According to PBE, orthorhombic FeHgBaAs₂ (No. 22) has a volume of 24.4 Å3/atom. According to PET-OMat-S (machine-learned potential), tetragonal In₄Ag (No. 139) (remark: doubtful: it relaxed to a cell whose proportions differ from the given one's by over 8%) has a volume of 25.1 Å3/atom. When SiO2 (P6422) is measured, the volume is 13.23 Å³/atom (diffraction). According to LDA, hexagonal SiO₂ (silica) (No. 181) has a volume of 13.6 Å3/atom. At the PET-OMAD-S (machine-learned potential) level, tetragonal ordered SnS₀.₂Te₀.₈ (No. 139) shows a volume of 29.6 Å3/atom. At the PBE level, rhombohedral AgLi₄I₅ (No. 166) shows a volume of 27.8 Å3/atom. At the PET-OMAD-S (machine-learned potential) level, TaW6Mo (P2/m) shows a volume of 15.9 Å3/atom. Experimentally, unstrained GaN (P63mc) has a volume of 11.52 Å³/atom (diffraction). According to PET-OMAD-S+D3(BJ) (machine-learned potential), wurtzite GaN (P63mc) (+1.6% biaxial strain in the (10-10) plane) has a volume of 11.4 Å3/atom. At the PBE level, rhombohedral FeMn₃Si₄ (No. 146) (uniaxial [0001] strain of +2%) shows a volume of 11.5 Å3/atom. According to SevenNet-0 (machine-learned potential), hexagonal SnCoMn (No. 194) has a volume of 14.7 Å3/atom. At the PBE level, hexagonal AlTi₆SiC₄ (No. 187) (under biaxial strain of +3% in the (0001) plane) shows a volume of 13.0 Å3/atom. According to PBE, tetragonal ordered NiGa₀.₅Al₀.₅ (No. 123) has a volume of 12.3 Å3/atom. At the PBEsol level, zincblende beryllium selenide (uniaxial [110] strain of -1%) shows a volume of 16.8 Å3/atom. In experiments on InS (Pnnm), the volume is 23.29 Å³/atom (diffraction). At the PBE level, orthorhombic InS (indium monosulfide) (No. 58) shows a volume of 26.1 Å3/atom. At the MACE-MPA-0 (machine-learned potential) level, hexagonal SnCdLi (No. 194) shows a volume of 22.8 Å3/atom. At the PBEsol level, tetragonal Ni₄CoSi₁₀ (No. 139) (under biaxial strain of -0.5% in the (001) plane) shows a volume of 12.9 Å3/atom. According to MACE-MPA-0 (machine-learned potential), cubic InCdPdEu (No. 216) has a volume of 23.6 Å3/atom. At the MACE-MPA-0 (machine-learned potential) level, orthorhombic TiHfSr₂O₆ (No. 25) (uniaxial [100] strain of +0.75%) shows a volume of 13.4 Å3/atom. According to r2SCAN, tetragonal Ti₂BiKO₆ (No. 123) (at a pressure of 2.5 GPa) has a volume of 11.7 Å3/atom. At the PBEsol level, monoclinic Mo₅W (No. 10) shows a volume of 15.4 Å3/atom. At the PBE level, RuCoSi4 (R-3m) (at 10 GPa) shows a volume of 13.3 Å3/atom. At the GFN1-xTB (tight binding) level, rhombohedral TiSi₄C₅ (No. 160) (at a pressure of 2 GPa) shows a volume of 11.2 Å3/atom. At the PET-OMAD-S (machine-learned potential) level, hexagonal MoVN₂ (No. 187) shows a volume of 9.1 Å3/atom. At the MACE-MPA-0 (machine-learned potential) level, orthorhombic ZrHfCo₄Si₄ (No. 65) (uniaxial [010] strain of -1.5%) shows a volume of 13.5 Å3/atom. Measurements on unstrained CuSn (P63/mmc) find a volume of 19.33 Å³/atom (diffraction). At the PBEsol level, NiAs-type CuSn (uniaxial [0001] strain of -0.5%) shows a volume of 18.2 Å3/atom.